DFT results

* Sr2Cr3As2O2 in #139, spins ferromagnetic: r²SCAN density of states within about 0.4 eV of the Fermi level 0.350 states/eV per atom, spin polarisation near the Fermi level -22.41 %, largest spin moment on one atom 3.378 μB [lab value: Sr2Cr3As2O2 (I4/mmm): ordered moment = 3.34 μB (for Cr, neutron powder diffraction)]
* InGa4AlP6 in #25, +1% uniaxial strain along [001]: r²SCAN volume 21.2 Å³/atom
* VInSbF6 in #143, spins parallel: rev-vdW-DF2 magnetic moment 0.33 μB/atom
* Ti8Mn3Ag in P4/mmm: GGA-PBEsol volume 14.7 Å³/atom
* Ni3In2Sn3 in R-3m: r²SCAN+rVV10 density of states within about 0.2 eV of the Fermi level 0.481 states/eV per atom
* SnZrSe2Te2 in #8, -3.6% biaxial strain in the (100) plane: rSCAN density of states within about 0.2 eV of the Fermi level 0.237 states/eV per atom
* Sr2CuSO6 in #87: GGA-PBEsol formation energy -1.74 eV/atom
* WPbS2Se2 in #156: SCAN (remark: doubtful: it includes the strain energy of another functional's geometry) formation energy -0.04 eV/atom
* MgCu2SiS2Se2 in #5: r²SCAN hole mass (harmonic mean over directions) 0.607 m_e, shear modulus (Hill average) 29.27 GPa, Young's modulus (Hill average) 77.53 GPa, Poisson's ratio (Hill average) 0.325, longitudinal speed of sound in a polycrystal 5.219 km/s
* La4Pt2Pd2As3P in #5, +2% biaxial strain in the (001) plane: r²SCAN mean in-plane stress, positive in tension 4.459 GPa
* Ti2Pt3Ni3 in #47: LDA (remark: doubtful: it includes the strain energy of another functional's geometry) formation energy -0.73 eV/atom
* MgSb2O6 (magnesium antimonate) in #113, on the lattice of MgBi2O6: r²SCAN mean distance to the nearest neighbour 1.989 Å, mean distance from the Sb site to its 6 nearest neighbours 2.068 Å
* CsMg3ZnPAs2 in #25: GGA-PBEsol electron effective mass 0.27 m_e
* CeAu2P2 in I4/mmm: r²SCAN density of states within about 0.2 eV of the Fermi level 0.828 states/eV per atom
* Ga3Al5As3Sb5 in #160: r²SCAN shear modulus (Hill average) 35.90 GPa, Young's modulus (Hill average) 89.83 GPa, elastic constant C11 112.4 GPa, elastic constant C12 36.65 GPa, elastic constant C13 29.70 GPa, elastic constant C33 124.5 GPa
* Zr2PtS6 in #162, +2% biaxial strain in the (0001) plane, other dimensions held: rev-vdW-DF2 median energy of the optical transitions 3.026 eV, energy relative to the unstrained cell 6.475 meV/atom, mean in-plane stress, positive in tension 2.442 GPa
* Co4P6N12S in #217: LDA (remark: not the ground state) magnetic moment 0.52 μB/atom
* Ti3Mo4 in I4/mmm, -1.6% biaxial strain in the (001) plane: r²SCAN volume 15.7 Å³/atom
* Pd7In in #139, at 7.5 GPa: MACE-MPA-0 (machine-learned potential) volume 15.3 Å³/atom
* RbBrCl2 in #166: PET-OMAD-S (machine-learned potential) (remark: without LO-TO splitting) highest zone-center phonon 272 cm-1
* Cu2SiTe4 in #121: HSE density of states within about 0.2 eV of the Fermi level 0.508 states/eV per atom
* W2MoS2Se2Te2 in #156, +1.5% biaxial strain in the (0001) plane: HLE17 reflectance at 589 nm 41.11 %, refractive index at 589 nm 4.317, extinction coefficient at 589 nm 1.025, refractive index at 193 nm 1.538, extinction coefficient at 193 nm 1.949
* Na2ZrSeO6 in #148, +2% biaxial strain in the (0001) plane, other dimensions held: GLLB-SC calculated band gap 3.65 eV
* BaBiSe3 in #2: MACE-MPA-0 (machine-learned potential) (remark: without LO-TO splitting) highest zone-center phonon 168 cm-1
* Mn2Ni4SiGe in #123: r²SCAN (remark: doubtful) volume 11.7 Å³/atom
* MnNiSi in #194, at 6 GPa: GGA-PBEsol volume 10.8 Å³/atom
* CmS2 in #11, +1.6% uniaxial strain along [001]: GGA-PBEsol magnetic moment 0.00 μB/atom
* PtBr2 (platinum dibromide) in #205: LDA density of states within about 0.4 eV of the Fermi level 0.493 states/eV per atom
* CoNiCl6 in #162: MS-PBEl calculated band gap 0.00 eV
* fluorite-type germanium oxide: rev-vdW-DF2 formation energy -1.16 eV/atom [lab value: GeO2 (phase not stated): formation enthalpy = -138.7 kcal/mol (crystalline)]
* GaAl3P2As2 in #5: BEEF-vdW volume 22.3 Å³/atom
* Sc4RuCo in #123: GGA-PBEsol lattice constant a 3.148 Å, lattice constant c 11.40 Å, density 4.991 g/cm³, mean distance to the nearest neighbour 2.687 Å